{"compound": "AlB2-type HfB2", "space_group": "P6/mmm", "method": "GGA-PBEsol", "density of states within about 0.2 eV of the Fermi level [states/eV per atom]": 0.098, "shear modulus (Hill average) [GPa]": 257.5, "Young's modulus (Hill average) [GPa]": 584.0, "elastic constant C11 [GPa]": 626.8, "elastic constant C12 [GPa]": 67.28, "elastic constant C13 [GPa]": 133.6, "experiment": "shear modulus = 223 GPa (ceramic), Young's modulus = 500 GPa (polycrystal)"}
{"compound": "AuAgLi2", "space_group": "Fm-3m", "method": "vdW-DF-cx", "density of states within about 0.2 eV of the Fermi level [states/eV per atom]": 0.261, "mean Fermi velocity [10⁵ m/s]": 10.01, "shear modulus (Hill average) [GPa]": 22.93, "Young's modulus (Hill average) [GPa]": 60.74, "elastic constant C11 [GPa]": 69.57, "elastic constant C12 [GPa]": 51.58}